Calculations on YAuTe2 (space group R-3m) with HISS yield a calculated minimum vertical band gap of 1.778 eV.

With PBEsol+D3(BJ), we obtain for β-Be3N2 (-1.5% (0001) biaxial strain) a calculated minimum vertical band gap of 5.499 eV. As measured, Be3N2 (Ia-3) has a band gap of 3.8 eV (film, ellipsometry).

With revM11, we obtain for SnTeS4 (space group P-1) (+1% biaxial strain in the (100) plane, other dimensions held) a calculated minimum vertical band gap of 6.168 eV.

Calculations on Ag3Cd2AsO6 (space group C2/m) (+1.2% [010]/[100] shear strain) with HSE yield a calculated minimum vertical band gap of 1.428 eV, an E(ε) − E(0) of 0.274 meV atom⁻¹ and a shear component of the stress tensor of 0.518 GPa.

With HSE, we obtain for BaZnGe2O6 (space group R-3) a calculated minimum vertical band gap of 4.850 eV, an isotropic shear modulus μ (Hill approximation) of 49.11 GPa, a VRH-averaged elastic modulus E of 128.6 GPa, a single-crystal elastic constant C11 of 262.6 GPa, a single-crystal elastic constant C12 of 92.46 GPa and a single-crystal elastic constant C13 of 32.30 GPa.

With HSE, we obtain for Be3ZnS2Te2 (space group P3m1) a calculated minimum vertical band gap of 1.722 eV.

Calculations on SO3 (space group P-42_1c) (at p = 2 GPa) with HSE06+D3(BJ) yield a calculated minimum vertical band gap of 7.649 eV.

With DD-RSH-CAM, we obtain for SrPbMo2O8 (space group I-4) (using the CaPbMo2O8 cell parameters) a calculated minimum vertical band gap of 5.269 eV.

With r²SCAN, we obtain for beta-As2Te3 (+2.4% strain applied along the [0001] axis) a calculated minimum vertical band gap of 0.363 eV. Experimentally, unstrained As2Te3 (C2/m) has a band gap of 1.0 eV (298 K).

With r²SCAN+D3(BJ), we obtain for KGeBiI6 (space group P312) a calculated minimum vertical band gap of 2.704 eV.

With GGA-PBEsol, we obtain for Al6NP4As (space group P3m1) (at p = 8 GPa) a calculated minimum vertical band gap of 0.165 eV.

Calculations on corundum-type Mg4Ta2O9 (+2% (11-20) biaxial strain) with r²SCAN yield a calculated minimum vertical band gap of 4.809 eV.

Calculations on N (space group P4_2/mnm) (at p = 4 GPa) with r²SCAN+D3(BJ) yield a calculated minimum vertical band gap of 7.053 eV. As measured, N2 (Pa-3) has an optical gap of 8.5 eV (film, 6 K, VUV absorption).

With SCAN, we obtain for Mg2Zn2S2TeSe (space group Pm) (using the Mg2Cd2S2TeSe cell parameters) a calculated minimum vertical band gap of 1.363 eV.

With rSCAN, we obtain for TlHBr2 (space group I4/mcm) a calculated minimum vertical band gap of 2.987 eV.

Calculations on GaAl3P3Sb (space group R3m) with TASK yield a calculated minimum vertical band gap of 1.386 eV.

Calculations on MgCdZn2O4 (space group P3m1) with GGA-PBEsol yield a calculated minimum vertical band gap of 0.529 eV.

Calculations on Sr2SeI2 (space group R-3m) (using the Sr2TeI2 cell parameters) with r²SCAN+D3(BJ) yield a calculated minimum vertical band gap of 3.812 eV.

Calculations on K2ScInO4 (space group P-6m2) (-1% (0001) biaxial strain) with r²SCAN yield a calculated minimum vertical band gap of 3.190 eV.

With GGA-PBEsol, we obtain for MgIn2Se2S2 (space group C2) a calculated minimum vertical band gap of 1.259 eV.

With HSE06+D3(BJ), we obtain for C12H10N2Te2 (space group P1) (at 1.5 GPa) a calculated minimum vertical band gap of 2.378 eV.

Calculations on Ca3Ti2O7 (space group Cmc2_1) (at p = 5 GPa) with HSE yield a calculated minimum vertical band gap of 4.106 eV. Measurements on Ca3Ti2O7 (Cmc21) at ambient pressure find a band gap of 3.94 eV (single crystal, 300 K, optical absorption).

With r²SCAN, we obtain for Ga4AlAs5 (space group I-4) (under biaxial strain of +1.5% in the (001) plane, other dimensions fixed) a calculated minimum vertical band gap of 0.988 eV. Experiment gives Al0.2Ga0.8As (alloy, F-43m) a band gap of 1.7 eV (film, host layers of quantum well solar cell).

Calculations on Sc3AuO6 (space group P-1) with MGGAC yield a calculated minimum vertical band gap of 2.688 eV.

Calculations on wolframite InTaO4 (-2% strain applied along the [100] axis) with HSE06@PBE yield a calculated minimum vertical band gap of 5.665 eV.

With CAM-B3LYP, we obtain for GaB2As3 (space group Imm2) a calculated minimum vertical band gap of 4.431 eV.

Calculations on InAl5P2As4 (space group P3m1) (under biaxial strain of -1.5% in the (0001) plane, other dimensions fixed) with DD-PBE0 yield a calculated minimum vertical band gap of 1.898 eV and a median optical excitation energy of 5.101 eV.

With DD-RSH-CAM+SOC, we obtain for SnPt2S3Se3 (space group P3m1) a calculated minimum vertical band gap of 1.443 eV.

Calculations on BaPbO2 (space group P4/mmm) (using the BaCaO2 cell parameters) with r²SCAN yield a calculated minimum vertical band gap of 0.746 eV.

Calculations on NbSBr2 (space group C2) with rev-vdW-DF2 yield a calculated minimum vertical band gap of 0.806 eV.

With PBEsol+D3(BJ), we obtain for Ba5Sb2OTe (space group P4/mmm) a calculated minimum vertical band gap of 0.466 eV.

Calculations on Hf3ZrS8 (space group R-3m) (+3.6% strain applied along the [1-100] axis) with HSE06+D3 yield a calculated minimum vertical band gap of 1.842 eV, a hole eff. mass (directional harmonic avg.) of 0.383 mₑ, an E(ε) − E(0) of 11.91 meV atom⁻¹ and an applied uniaxial stress (σ > 0 for tension) of 4.586 GPa.